Computed values

## Ba4AsSe2Cl (space group P2/m), point defect S_As, 1/4 substitution
DFT-r2SCAN results
a: 8.056 Å
lattice parameter b: 4.688 Å
cell parameter along the c axis: 8.078 Å
average nearest-neighbor distance at the 6-coordinate dopant site: 3.272 Å
lattice volume change on a per-atom basis: -1.565 %

## Ag2Cu3 (space group P4/nmm), Zn substituting for Ag (13-fold site), 1 in 16
DFT-r2SCAN results
a: 2.895 Å
cell parameter along the c axis: 16.36 Å
average nearest-neighbor distance at the 13-coordinate dopant site: 2.807 Å
lattice volume change on a per-atom basis: -0.659 %

## Rh2ZnSn4 (space group R-3m)
DFT-r2SCAN results
a: 4.334 Å
cell parameter along the c axis: 26.84 Å
density: 8.509 g/cc
average nearest-neighbor distance ⟨dNN⟩: 2.648 Å
closest atom–atom distance: 2.565 Å

## La2HfO5 (space group Cmcm)
DFT-HSE06 results
a: 4.194 Å
lattice parameter b: 11.97 Å
cell parameter along the c axis: 11.15 Å

## NaBa3RuO6 (space group R-3c)
DFT-HSE06 results
remark: not the ground state
a: 10.11 Å
cell parameter along the c axis: 11.87 Å
observed: a = 10.107, c = 11.872 Å (diffraction)

## Sr3Al2O6 (tristrontium aluminate) (space group I4/mmm), point defect P_O (next to 2 Al), 1/24 substitution
DFT-HSE06 results
a: 3.795 Å
cell parameter along the c axis: 20.47 Å
average nearest-neighbor distance at the 2-coordinate dopant site: 2.240 Å
lattice volume change on a per-atom basis: 4.309 %

## Ag3Cd2BiO6 (space group C2/m), point defect S_O (site 2 of 2), 1/18 substitution
DFT-r2SCAN results
a: 5.861 Å
lattice parameter b: 10.24 Å
cell parameter along the c axis: 6.817 Å
average nearest-neighbor distance at the 4-coordinate dopant site: 2.488 Å
lattice volume change on a per-atom basis: 2.092 %

## MnNi2Al4 (space group R-3m)
DFT-r2SCAN results
a: 4.091 Å
cell parameter along the c axis: 19.58 Å

## Ca3LaNi8 (space group R3m)
DFT-r2SCAN results
a: 5.067 Å
cell parameter along the c axis: 24.84 Å
density: 6.573 g/cc
average nearest-neighbor distance ⟨dNN⟩: 2.660 Å
average distance between Ca and its 16 nearest neighbours: 3.001 Å

## Ni4S, (001) film, about 10 Å thick
DFT-PBEsol results
a: 4.628 Å
lattice parameter b: 4.628 Å
average nearest-neighbor distance ⟨dNN⟩: 2.148 Å
thickness between the outermost atoms: 8.738 Å

## In4SbSe3 (space group I4/mmm)
DFT-r2SCAN results
a: 5.934 Å
cell parameter along the c axis: 11.73 Å

## ZrSn3SSe7 (space group P1)
rVV10 results
a: 3.897 Å
lattice parameter b: 6.784 Å
cell parameter along the c axis: 12.65 Å

## CaAl2S4 (calcium thioaluminate) (space group I422)
DFT-r2SCAN results
a: 7.240 Å
cell parameter along the c axis: 5.879 Å

## Sc4RuIr3 (space group I4/mmm)
DFT-r2SCAN results
a: 4.524 Å
cell parameter along the c axis: 12.85 Å

## RuIr3 (space group P63/mmc), point defect Cr_Ru, 1/6 substitution
DFT-r2SCAN results
a: 5.444 Å
cell parameter along the c axis: 4.350 Å
average nearest-neighbor distance at the 12-coordinate dopant site: 2.678 Å
lattice volume change on a per-atom basis: -0.655 %

## In3Ga4P3As4 (space group R3m), Cd substituting for In (next to 4 As), 1 in 9
DFT-r2SCAN results
a: 4.057 Å
cell parameter along the c axis: 70.61 Å
average nearest-neighbor distance at the 4-coordinate dopant site: 2.575 Å
lattice volume change on a per-atom basis: -0.288 %

## YSc4In2N7 (space group C2/m)
DFT-r2SCAN results
a: 10.68 Å
lattice parameter b: 3.266 Å
cell parameter along the c axis: 9.852 Å

## Hf7Nb12Mo2W7C21 (space group R3), large pair separation
DFT-r2SCAN results
a: 8.300 Å
cell parameter along the c axis: 30.49 Å
minimum distance between the two molybdenum atoms: 6.803 Å

## Ba2PdCu3Sb4 (space group C222), point defect Ge_Sb (site 2 of 3), 1/12 substitution
DFT-r2SCAN results
a: 6.636 Å
lattice parameter b: 6.661 Å
cell parameter along the c axis: 10.66 Å
average nearest-neighbor distance at the 4-coordinate dopant site: 2.590 Å
lattice volume change on a per-atom basis: -1.245 %

## BaSrAg2Te2F2 (space group P4mm), point defect Cl_F, 1/8 substitution
DFT-r2SCAN results
a: 4.472 Å
cell parameter along the c axis: 9.839 Å
average nearest-neighbor distance at the 4-coordinate dopant site: 2.866 Å
lattice volume change on a per-atom basis: 2.757 %

## SnGe2Te6 (space group C2/c)
DFT-r2SCAN results
a: 13.44 Å
lattice parameter b: 12.78 Å
cell parameter along the c axis: 7.349 Å
density: 5.572 g/cc
average nearest-neighbor distance ⟨dNN⟩: 2.663 Å
conventional unit-cell parameter β: 103.4 degrees

## gamma-H4NI, point defect Br_I, 1/8 substitution
r²SCAN+D3(BJ) results
a: 6.038 Å
cell parameter along the c axis: 4.316 Å
average nearest-neighbor distance at the 4-coordinate dopant site: 2.428 Å
lattice volume change on a per-atom basis: -1.889 %

## MoSi2-type Ti2Pd (space group I4/mmm), Sc substituting for Ti, 1 in 18
DFT-r2SCAN results
a: 3.112 Å
cell parameter along the c axis: 9.978 Å
average nearest-neighbor distance at the 14-coordinate dopant site: 2.975 Å
lattice volume change on a per-atom basis: 1.099 %

## Hf3AlCN (space group P-3m1)
DFT-r2SCAN results
a: 3.235 Å
cell parameter along the c axis: 19.53 Å

## L12 Pt3In, point defect W_In, 1/8 substitution
DFT-r2SCAN results
a: 4.005 Å
average nearest-neighbor distance at the 12-coordinate dopant site: 2.757 Å
lattice volume change on a per-atom basis: -0.734 %

## Ti3Hf2C2N3 (space group C2), Ge substituting for C (next to 2 Hf and 4 Ti), 1 in 10
DFT-r2SCAN results
a: 5.429 Å
lattice parameter b: 15.74 Å
cell parameter along the c axis: 3.167 Å
average nearest-neighbor distance at the 6-coordinate dopant site: 2.405 Å
lattice volume change on a per-atom basis: 2.500 %

## MnPd3Al4 (space group P4/mmm), point defect Fe_Mn, 1/4 substitution
DFT-PBEsol results
a: 2.966 Å
cell parameter along the c axis: 12.31 Å
average nearest-neighbor distance at the 8-coordinate dopant site: 2.478 Å
lattice volume change on a per-atom basis: -0.359 %

## InAl4N5 (space group I-4), point defect C_N (next to 3 Al and 1 In), 1/20 substitution
DFT-r2SCAN results
a: 7.095 Å
cell parameter along the c axis: 4.525 Å
average nearest-neighbor distance at the 4-coordinate dopant site: 2.023 Å
lattice volume change on a per-atom basis: 0.903 %

## Ag2Cu2In (space group R-3m)
DFT-r2SCAN results
a: 2.928 Å
cell parameter along the c axis: 33.30 Å
density: 9.223 g/cc
average nearest-neighbor distance ⟨dNN⟩: 2.643 Å
closest atom–atom distance: 2.462 Å

## BaSi2TeO8 (space group C2/m), point defect Al_Si, 1/6 substitution
DFT-HSE06 results
a: 8.248 Å
lattice parameter b: 5.308 Å
cell parameter along the c axis: 7.952 Å
average nearest-neighbor distance at the 4-coordinate dopant site: 1.747 Å
lattice volume change on a per-atom basis: 1.545 %

## Rh3Ni5 (space group I-4m2)
DFT-r2SCAN results
a: 3.621 Å
cell parameter along the c axis: 14.67 Å

## Sr3VSi2O8 (space group P-3m1), P substituting for Si, 1 in 6
DFT-r2SCAN results
a: 5.486 Å
cell parameter along the c axis: 7.015 Å
average nearest-neighbor distance at the 4-coordinate dopant site: 1.551 Å
lattice volume change on a per-atom basis: 1.310 %